Simulation summary

formula & symmetry & system & functional & remark & result & expt. \\
\hline
Ga$_4$P$_2$SbAs & Cm & biaxial ε$_∥$ = -1.2%, (001) plane & DFT (PBEsol) & - & volume 22.3 Å³/atom & - \\
CeMg & Pm$\bar{3}$m & ε_[001] = +2.4%, uniaxial & PET-OMat-S (machine-learned potential) & - & energy difference ΔE with respect to the unstrained lattice 0.625 meV atom⁻¹; longitudinal stress in uniaxial tension (+) or compression (−) 0.306 GPa & - \\
BaBeS$_4$ & P2$_1$/c & - & DFT (PBE) & - & volume 22.2 Å³/atom & - \\
Co2Ni3Si10 & Immm & -3% uniaxial strain along [100] & SevenNet-l3i5 (machine-learned potential) & - & volume 13.0 Å³/atom & - \\
Ta$_2$MoC$_3$ & I4/mmm & ε_[100] = -3%, uniaxial & PET-OMat-S (machine-learned potential) & - & energy difference ΔE with respect to the unstrained lattice 15.11 meV atom⁻¹; longitudinal stress in uniaxial tension (+) or compression (−) -14.77 GPa & - \\
NaScMn$_4$As$_4$ & C2/m & biaxial ε$_∥$ = -1%, (010) plane & DFT (PBEsol) & - & average DOS within approximately ±0.2 eV of the Fermi level 0.583 states/eV per atom; spin polarisation in the vicinity of the Fermi level -27.20 %; largest atomic spin magnetic moment 1.892 μB; energy difference ΔE with respect to the unstrained lattice 1.262 meV atom⁻¹; mean in-plane stress σ$_∥$ (positive = tensile) -1.377 GPa & - \\
ThCr2Si2-type LaCo$_2$P$_2$ & - & - & DFT-LDA & - & density of states at the Fermi energy 0.911 states/eV per atom; spin polarisation in the vicinity of the Fermi level 32.86 %; largest atomic spin magnetic moment 0.268 μB & ordered moment 0.46 μB (single crystal, for Co, 2 K, spontaneous magnetisation per Co) \\
CoPt & Imm2 & - & rSCAN & - & net spin moment 1.16 μB/atom & CoPt (tetragonal, P4/mmm): saturation moment per atom 1.18 μB \\
HZO & P2$_1$ & biaxial ε$_∥$ = +1.5%, (010) plane & DFT (PBEsol) & - & energy difference ΔE with respect to the unstrained lattice 6.555 meV atom⁻¹; mean in-plane stress σ$_∥$ (positive = tensile) 6.492 GPa & - \\
Cd$_2$I$_3$Cl & R$\bar{3}$m & biaxial ε$_∥$ = +0.8%, (0001) plane & PBE+D3(BJ) & - & strain along the (0001) plane normal -0.620 % & - \\
Ba$_3$N & P6$_3$/mcm & ε_[0001] = +0.5%, uniaxial & DFT (PBE) & - & average transverse strain -0.049 % & - \\
TiCoNi2Al2 & P3m1 & +1% biaxial strain in the (0001) plane & MACE-MPA-0 (machine-learned potential) & - & volume 12.6 Å³/atom & - \\
Hf$_5$Nb$_3$C$_8$ & P4/mmm & P4/mmm atomic arrangement with 17% mixed pairs & r2SCAN meta-GGA & doubtful: it includes the strain energy of another functional's geometry & ΔE$_f$ -0.96 eV per atom & - \\
Hf$_2$ZrTiO$_8$ & Pmm2 & - & HSE06 hybrid DFT & - & calculated band gap 3.80 eV & - \\
theta-tantalum nitride & - & uniaxial [1$\bar{1}$00] strain of +2.4%, laterally clamped & vdW-DF & without LO-TO splitting & maximum zone-center phonon frequency (no LO-TO splitting) 493 cm-1 & - \\
W$_4$N$_3$ & I4/mmm & - & DFT (PBEsol) & - & ρ 16.90 g/cm3; mean nearest-neighbour distance 2.114 Å; a 4.217 Å; unit cell dimension c 8.590 Å; average W-site bond length (first coordination sphere) 2.147 Å & - \\
α-gallium(III) oxide & R$\bar{3}$c & biaxial ε$_∥$ = -3%, (0001) plane & optB88-vdW & - & electron effective mass 0.25 m_e & Ga2O3 (alpha (corundum, rhombohedral), R-3c): electron mass 0.297 m_e (film, in the basal plane, infrared ellipsometry) \\
IrVO$_3$ & R3c & - & SevenNet-0 (machine-learned potential) & not the ground state & minimum optical phonon frequency ω$_{min}$ at the Γ point (imaginary modes negative) 120.3 cm-1 & - \\
2H-BaMnO3 & P63/mmc & +1% biaxial strain in the (10-10) plane & DFT (PBEsol) & not the ground state & net spin moment 0.60 μB/atom & - \\
Ru$_2$NiAl$_3$ & Cmmm & biaxial ε$_∥$ = -0.75%, (001) plane & DFT (PBEsol) & - & volume 12.6 Å³/atom & - \\
In$_2$GaN$_3$ & Pm & ε_[010] = +2.4%, uniaxial & DFT (PBEsol) & - & a 5.865 Å; unit-cell edge length b 3.480 Å; unit cell dimension c 8.330 Å; ρ 6.669 g/cm3; mean nearest-neighbour distance 2.039 Å; shortest Ga nearest-neighbour distance 1.957 Å & - \\
B-niobium(V) oxide & - & - & PBE+D3(BJ) & doubtful & mean nearest-neighbour distance 1.863 Å; shortest interatomic distance involving Nb 1.807 Å & - \\
SnSi$_2$ & I$\bar{4}$m2 & - & r2SCAN meta-GGA & - & a 4.107 Å; unit cell dimension c 17.51 Å; ρ 3.932 g/cm3; mean nearest-neighbour distance 2.493 Å; shortest Sn nearest-neighbour distance 2.568 Å; distance from tin to the furthest atom in its first coordination sphere 2.578 Å & - \\
Hf$_2$Ta$_3$N$_5$ & R$\bar{3}$m & - & MACE-MPA-0 (machine-learned potential) & without LO-TO splitting & maximum zone-center phonon frequency (no LO-TO splitting) 486 cm-1 & - \\